## ordered Cd0.4Hg0.4Zn0.2Se (R3m, No. 160), +2.4% (10-10) biaxial strain, out-of-plane dimension fixed
DFT-HSE06 results
calculated lowest direct band-gap energy E_dir: 0.459 eV
E_strain: 11.49 meV/atom
avg. in-plane stress (+ = tension): 2.614 GPa

## ordered MgSe0.5Te0.5 (I-42d, No. 122), (100) in-plane biaxial strain of -0.75%
HSE03 results
calculated lowest direct band-gap energy E_dir: 3.032 eV

## cubic BAs (F-43m, No. 216), uniaxial [110] strain of -0.8%
DFT-r2SCAN results
calculated lowest direct band-gap energy E_dir: 3.313 eV
lab value: unstrained BAs (F-43m): smallest direct gap = 4.12 eV (298 K, ellipsometry)

## ordered AlAs0.5Sb0.5 (P-4m2, No. 115)
DFT-HSE06 results
calculated lowest direct band-gap energy E_dir: 1.354 eV
directional harmonic mean hole mass ⟨1/mh*⟩⁻¹: 0.222 m₀
arithmetic mean of the Voigt and Reuss shear moduli: 37.89 GPa
VRH-averaged elastic modulus E: 95.10 GPa
c11: 121.9 GPa
c12: 24.94 GPa

## C2Cl4S2 (P21/c, No. 14), at 6 GPa
r²SCAN+D3(BJ) results
calculated lowest direct band-gap energy E_dir: 2.926 eV

## Ga7As4Sb3 (R3m)
HISS+SOC results
calculated lowest direct band-gap energy E_dir: 0.149 eV

## Al2CuSe3Cl (Cm, No. 8)
B3PW91 results
calculated lowest direct band-gap energy E_dir: 2.868 eV

## Al3PAs2 (I-4m2), +1.6% biaxial strain in the (110) plane
DFT-r2SCAN results
calculated lowest direct band-gap energy E_dir: 2.150 eV

## monoclinic GaTe (C2/m)
HSE06+D3(BJ) results
calculated lowest direct band-gap energy E_dir: 1.576 eV
lab value: band gap = 1.64 eV (single crystal, 295 K, optical absorption)

## MoY6O12 (R-3, No. 148), uniaxial [11-20] strain of -1.5%
DFT-r2SCAN results
calculated lowest direct band-gap energy E_dir: 2.694 eV

## ZnAu2SiS4 (I-4, No. 82)
GW (G0W0@r²SCAN) results
calculated lowest direct band-gap energy E_dir: 1.603 eV

## BN (F-43m, No. 216), uniaxial [111] strain of +1.2%
non-SCC DFTB (tight binding) results
calculated lowest direct band-gap energy E_dir: 8.460 eV
lab value: BN (hexagonal layered, P63/mmc): smallest direct gap = 6.36 eV (film, 300 K, photocurrent excitation spectroscopy)